At the DFT-PBE level, orthorhombic NaBiS$_{2}$ (Fdd2, orthorhombic) shows a calculated smallest direct gap of 1.085 eV. In experiments on NaBiS2 (alloy, Fm-3m), the band gap is 1.4 eV (nanostructure, optical absorption). At the PBE0@PBE level, beta-GaS (P63/mmc) shows a calculated smallest direct gap of 3.274 eV. As measured, it has a smallest direct gap of 3.1 eV (hexagonal layered). At the HSE06@PBE level, the (1 1 0) face of tetragonal SrMgSe$_{2}$ (P4/mmm, tetragonal) (thickness t = 14.8 Å) shows a calculated smallest direct gap of 1.844 eV. According to DFT (LDA), an atomically thin sheet of monoclinic In$_{2}$SSe$_{2}$ (Cm, monoclinic) (1-layer) has a calculated smallest direct gap of 0.887 eV. According to DFT-PBEsol, ScAlO3 (R3c) has a calculated smallest direct gap of 4.867 eV. According to r²SCAN+D3(BJ)-ATM, the (10-10) face of trigonal Al$_{5}$GaAs$_{6}$ (P31m, trigonal) (thickness t = 6.1 Å) has a calculated smallest direct gap of 1.582 eV. At the DFT-r2SCAN level, the (010) surface of Al3NPSb (Cm) (3.6 Å film) shows a calculated smallest direct gap of 2.421 eV. According to DFT-r2SCAN, orthorhombic TiGeO$_{4}$ (Cmmm, orthorhombic) has a calculated smallest direct gap of 1.689 eV. At the GLLB-SC level, Ge2N2O (Cmc21) shows a calculated smallest direct gap of 4.668 eV. At the DFT (LDA) level, the (1 0 0) face of θ-Al$_{2}$O$_{3}$ (thickness t = 5.8 Å) shows a calculated smallest direct gap of 4.513 eV. As measured, bulk Al2O3 (α (corundum), R-3c) has a band gap of 9.0 eV (approximate value). At the HSE03 level, the (100) surface of GeSc2Te4 (I-4m2) (8.9 Å film) shows a calculated smallest direct gap of 0.995 eV. At the DFT-PBEsol level, the (0001) face of trigonal In$_{2}$O$_{3}$ (P3$_{1}$21, trigonal) (thickness t = 7.4 Å) shows a calculated smallest direct gap of 0.785 eV. When bulk In2O3 (Ia-3) is measured, the band gap is 2.6 eV. According to HSE06@PBE, a (001) slab of CaCl$_{2}$ (approx. thickness 10 Å, Ba instead of the outermost Ca) has a calculated smallest direct gap of 5.329 eV. According to HSE06@PBE, Al4BSb5 (Imm2) has a calculated smallest direct gap of 1.049 eV. At the HSE03 level, the (10-10) face of trigonal Pb$_{3}$STe$_{2}$ (P-3m1, trigonal) (thickness t = 15.6 Å) shows a calculated smallest direct gap of 0.859 eV. At the DFT-PBE level, the (1 0 0) face of orthorhombic Cd$_{2}$Zn$_{3}$Se$_{4}$Te (Imm2, orthorhombic) (thickness t = 4.2 Å) shows a calculated smallest direct gap of 1.955 eV. At the PBE0@PBE level, hexagonal AlHfN$_{2}$F (P-6m2, hexagonal) shows a calculated smallest direct gap of 3.894 eV. At the HSE06@PBE level, orthorhombic Cs$_{2}$S$_{3}$ (Cmc2$_{1}$, orthorhombic) shows a calculated smallest direct gap of 2.456 eV. According to HSE06@PBE, an atomically thin sheet of monoclinic ordered In$_{0.75}$Ga$_{0.25}$Se (P2$_{1}$/m, monoclinic) (2-layer-thick film) has a calculated smallest direct gap of 1.779 eV. At the HSE06@PBE level, the (0001) face of rhombohedral Y$_{2}$O$_{3}$ (R-3c, rhombohedral) (thickness t = 5.1 Å) shows a calculated smallest direct gap of 3.853 eV. Experimentally, bulk Y2O3 (Ia-3) has a band gap of 5.6 eV (approximate value). According to PBE+D3(BJ), a sheet of 1T-HfS2 (P-3m1) (4 layers) has a calculated smallest direct gap of 1.884 eV. According to HSE06@PBE, beta-Sn$_{3}$N$_{4}$ (P6$_{3}$/m, hexagonal) has a calculated smallest direct gap of 1.292 eV. In the lab, Sn3N4 (Fd-3m) shows a band gap of 1.6 eV (powder, soft X-ray absorption and emission spectroscopy). At the PBE+D3(BJ) level, an atomically thin sheet of monoclinic ordered Cd$_{0.5}$Zn$_{0.5}$Cl$_{2}$ (C2/m, monoclinic) (1-layer) shows a calculated smallest direct gap of 4.098 eV. At the PBE0@PBE level, tetragonal MgPbO$_{2}$ (P4mm, tetragonal) shows a calculated smallest direct gap of 3.354 eV.